DFT results

CsO4Cl (P42/nmc) was studied in GGA-PBEsol, where its cell length a equals 5.533 Å, its unit cell dimension c equals 7.726 Å, its mass density equals 3.262 g/cm3 and its mean nearest-neighbour (NN) spacing equals 1.757 Å. Measurements on CsO4Cl (Pnma) find a density of 3.327 g/cm³ (298 K).
Within GGA-PBEsol, Nb₃Mn₅Co₃Zn (P3m1, #156) (-1.5% uniaxial deformation along [0001]) is found to have a cell length a of 4.721 Å, a unit cell dimension c of 7.562 Å, a mass density of 9.052 g/cm3, a mean nearest-neighbour (NN) spacing of 2.433 Å, a shortest Zn–neighbor distance in the first coordination shell of 2.673 Å and a first-shell Zn bond distance (max.) of 2.870 Å.
Within r²SCAN, CrPt₂Ga (P4/mmm, #123) is found to have a cell length a of 3.986 Å, a unit cell dimension c of 3.720 Å, a mass density of 14.38 g/cm3 and a mean nearest-neighbour (NN) spacing of 2.726 Å.
VMn₄Mo₅ (P4/mmm, #123) was studied in r²SCAN (remark: doubtful: a missing or small moment may come from starting with too little spin, or none), where its cell length a equals 2.993 Å, its unit cell dimension c equals 14.90 Å, its mass density equals 9.338 g/cm3 and its mean nearest-neighbour (NN) spacing equals 2.585 Å.
Within GGA-PBEsol, CrMoN₂ (P4/mmm, #123) (under 9 GPa pressure) is found to have a cell length a of 2.954 Å, a unit cell dimension c of 4.141 Å, a mass density of 8.086 g/cm3, a mean nearest-neighbour (NN) spacing of 2.070 Å, a shortest Mo–neighbor distance in the first coordination shell of 2.070 Å and a first-shell Mo bond distance (max.) of 2.089 Å.
Ag₅PS₄Cl₂ (Amm2, #38) was studied in GGA-PBEsol, where its cell length a equals 7.303 Å, its b equals 11.10 Å, its unit cell dimension c equals 6.069 Å, its mass density equals 5.196 g/cm3 and its mean nearest-neighbour (NN) spacing equals 2.319 Å. Measurements on Ag5PS4Cl2 (Amm2) find a = 7.44, b = 11.17, c = 6.3 Å (single crystal, 296 K, single-crystal X-ray diffraction, on the paper's own axes).
Within HSE06, Sn4Ge4SeSTe6 (Pm) (+2% biaxial strain in the (001) plane) is found to have a cell length a of 7.491 Å, a b of 4.327 Å, a unit cell dimension c of 14.22 Å, a mass density of 6.022 g/cm3, a mean nearest-neighbour (NN) spacing of 2.807 Å and a shortest Sn–neighbor distance in the first coordination shell of 2.770 Å.
alpha-MoB2 (P6/mmm) (+1.5% biaxial strain in the (11-20) plane) was studied in r²SCAN, where its cell length a equals 3.045 Å, its unit cell dimension c equals 3.374 Å, its mass density equals 7.292 g/cm3, its mean nearest-neighbour (NN) spacing equals 1.967 Å, its shortest Mo–neighbor distance in the first coordination shell equals 2.421 Å and its first-shell Mo bond distance (max.) equals 2.446 Å. Experimentally, unstrained MoB2 (AlB2 type, P6/mmm) has a = 3.05, c = 3.113 Å. Experimentally, unstrained MoB2 (hexagonal, P6/mmm) has a density of 7.8 g/cm³.